## Sc$_5$In$_3$N$_8$ in Pmmm
GW (G0W0 from HSE06) results
calculated minimum direct band gap: 1.925 eV

## thortveitite-type In$_2$Ge$_2$O$_7$ in C2/m
DFT-HSE06 results
calculated minimum direct band gap: 3.888 eV
expt.: band gap = 4.43 eV

## BaS$_2$ in I4/mcm
DFT-HSE06 results
calculated minimum direct band gap: 2.672 eV

## PdPbS$_4$ in C2/m, in the unit cell of PdSnS$_4$
rVV10 results
remark: doubtful: the gap is so narrow that the bands may be crossed or inverted
calculated minimum direct band gap: 0.513 eV

## BaPtSeO$_6$ in P312, in the unit cell of BaPtTeO$_6$
r2SCAN+D3(BJ) results
calculated minimum direct band gap: 2.113 eV

## LuAlO$_3$ in R$\bar{3}$c
TASK results
calculated minimum direct band gap: 7.216 eV

## Ga$_3$PN$_2$ in Cmc2$_1$
DFT-r2SCAN results
calculated minimum direct band gap: 2.279 eV

## rock-salt MgTe, +4.5% (111) biaxial strain
DFT-HSE06 results
calculated minimum direct band gap: 2.116 eV
expt.: unstrained MgTe (F-43m): band gap = 3.5 eV (quoted in the Experimental column of Table 1)

## LiVCoAl in F$\bar{4}$3m, -1.2% (001) biaxial strain
TASK results
calculated minimum direct band gap: 1.130 eV

## PbZnSn$_2$Se$_4$ in C2/m, in the unit cell of PbCdSn$_2$Se$_4$
HISS+SOC results
calculated minimum direct band gap: 0.921 eV

## double perovskite Ca$_3$WO$_6$, -1.2% (100) biaxial strain
DFT-PBEsol results
calculated minimum direct band gap: 3.406 eV

## Li$_2$MgCdN$_2$ in R3m
r2SCANh results
calculated minimum direct band gap: 1.470 eV